Al (R-3m) / PBEsol / atomic volume 23 Å³/atom; vs measured: Al (Fm-3m): volume = 16.60 Å³/atom (diffraction)
TaAl (#123) / r2SCAN / atomic volume 17 Å³/atom
ordered Si0.5Ge0.25Sn0.25 (#25), biaxial ε_∥ = +2.25%, (001) plane / r2SCAN / atomic volume 25 Å³/atom
cubic dimagnesium silicide, uniaxially strained by +1.5% along [001] / WC / atomic volume 22 Å³/atom; vs measured: unstrained Mg2Si (Fm-3m): volume = 21.22 Å³/atom (diffraction)
zinc(II) oxide (ZnO), 8 GPa / PBEsol / atomic volume 11 Å³/atom; vs measured: ZnO (P63mc) at ambient pressure: volume = 11.90 Å³/atom (293 K, diffraction)
L21 HfPd2Al / r2SCAN / atomic volume 16 Å³/atom
calcium hexafluoroplumbate(IV) (CaPbF6) (#225) / r2SCAN / atomic volume 20 Å³/atom
NaPCO (#160) / SevenNet-0 (machine-learned potential) / atomic volume 23 Å³/atom
zinc blende cuprous bromide, 1.5 GPa / PBE+D3 / atomic volume 22 Å³/atom; vs measured: CuBr (F-43m) at ambient pressure: volume = 23.09 Å³/atom (diffraction)
ordered Si0.5Sn0.5 (#186) / r2SCAN / atomic volume 27 Å³/atom
KZnSb (#194) / LDA / atomic volume 29 Å³/atom; vs measured: volume = 31.24 Å³/atom (diffraction)
cubic BAs (F-43m), -2.4% biaxial strain in the (111) plane / GFN1-xTB (tight binding) / atomic volume 13 Å³/atom; vs measured: unstrained BAs (F-43m): volume = 13.63 Å³/atom (diffraction)
zinc(II) selenide (ZnSe), 0.5 GPa / Stillinger-Weber (force field) / atomic volume 23 Å³/atom; vs measured: ZnSe (F-43m) at ambient pressure: volume = 22.55 Å³/atom (diffraction)
rock-salt ZrN (Fm-3m), at 5 GPa / optB88-vdW / atomic volume 12 Å³/atom; vs measured: ZrN (Fm-3m) at ambient pressure: volume = 11.99 Å³/atom (diffraction)
caesium chloride (CsCl) (#194) / PBE+D3 / atomic volume 54 Å³/atom; vs measured: CsCl (Pm-3m): volume = 35.04 Å³/atom (diffraction)
antifluorite dipotassium selenide, 3 GPa / LDA / atomic volume 31 Å³/atom; vs measured: K2Se (Fm-3m) at ambient pressure: volume = 37.69 Å³/atom (diffraction)
tetragonal rutile stannic oxide, relaxed from the Pnnm structure / PBE / atomic volume 12 Å³/atom; vs measured: volume = 11.91 Å³/atom (diffraction)
alpha-GeTe (R3m) / r2SCAN / atomic volume 28 Å³/atom; vs measured: GeTe (Fm-3m): volume = 27.16 Å³/atom (diffraction)
zircon-type YAsO4 (I41/amd) / PBEsol / atomic volume 13 Å³/atom; vs measured: volume = 12.40 Å³/atom (diffraction)
ordered Ge0.25Si0.75 (#42) / GFN1-xTB (tight binding) / atomic volume 24 Å³/atom
SiGe (Imm2) / PET-OMAD-S (machine-learned potential) / atomic volume 22 Å³/atom
zinc blende cadmium(II) selenide (#216) / rev-vdW-DF2 / atomic volume 30 Å³/atom; vs measured: CdSe (P63mc): volume = 28.05 Å³/atom (diffraction)
NbWGe4 (#123) / PBE / atomic volume 16 Å³/atom
tetragonal platinum monosulfide, biaxial ε_∥ = -4.5%, (001) plane / PET-OMat-S (machine-learned potential) / atomic volume 18 Å³/atom; vs measured: unstrained PtS (P42/mmc): volume = 18.36 Å³/atom (diffraction)
ZrIrSi3 (#107) / PBEsol / atomic volume 16 Å³/atom
InAl2NAs2 (#119) / r2SCAN / atomic volume 19 Å³/atom
β-carborundum, uniaxially strained by -1.6% along [110] / GFN1-xTB (tight binding) / atomic volume 11 Å³/atom; vs measured: unstrained SiC (F-43m): volume = 10.35 Å³/atom (diffraction)
TaN (I41md) / PBE / atomic volume 11 Å³/atom; vs measured: TaN (P6/mmm): volume = 11.31 Å³/atom (diffraction)
AlIn3N4 (Cm) / PBE / atomic volume 15 Å³/atom
hcp rhenium (#194) / PET-MAD-S 1.6 (machine-learned potential) / atomic volume 15 Å³/atom; vs measured: volume = 14.71 Å³/atom (diffraction)
ordered Sn0.5Ge0.5O2 (#88) / LDA / atomic volume 10 Å³/atom
Ag2CuAl (I-4m2) / r2SCAN / atomic volume 15 Å³/atom